First-principles data

| Formula | Symmetry | Case | Theory | Result | observed |
|---|---|---|---|---|---|
| Bi<sub>2</sub>GaZr<sub>3</sub>TaHf<sub>2</sub> | Amm2 | - | PBEsol | DOS within ~0.4 eV of E<sub>F</sub> 0.623 states/eV per atom | - |
| CrB-type nickel monoboride | - | O<sub>B</sub>, 25% O doping | r2SCAN | DOS within ~0.4 eV of E<sub>F</sub> 0.469 states/eV per atom | - |
| Ba4Ru3O10 | Cmce | - | r2SCAN | DOS within ~0.4 eV of E<sub>F</sub> 0.324 states/eV per atom; spin polarization around the Fermi energy -54.56 %; largest local spin magnetic moment μ<sub>spin</sub> 1.070 μ_B | ordered moment = 1 μB (for Ru, roughly, the largest, on the Ru at the trimers' ends) |
| AuY<sub>8</sub>Ge<sub>5</sub> | I-4 | Ga<sub>Ge</sub> (site 1 of 2), sublattice concentration 1/10 | HISS | DOS within ~0.4 eV of E<sub>F</sub> 0.386 states/eV per atom | - |
| Sn<sub>2</sub>CuNi | Pmma | V<sub>Cu</sub><sup>0</sup>, supercell size: 32 atoms | r2SCAN | DOS within ~0.4 eV of E<sub>F</sub> 0.460 states/eV per atom | - |
| Ni<sub>2</sub>BeSi | P4/mmm | - | PBEsol | DOS within ~0.4 eV of E<sub>F</sub> 0.451 states/eV per atom | - |
| TaPd | P4/nmm | - | MS1 | DOS within ~0.4 eV of E<sub>F</sub> 0.552 states/eV per atom | - |
| Hf<sub>4</sub>SnC<sub>2</sub>Bi | P-6m2 | Bi<sub>Hf</sub><sup>0</sup> (site 1 of 2), supercell size: 32 atoms | r2SCAN | DOS within ~0.4 eV of E<sub>F</sub> 0.380 states/eV per atom | - |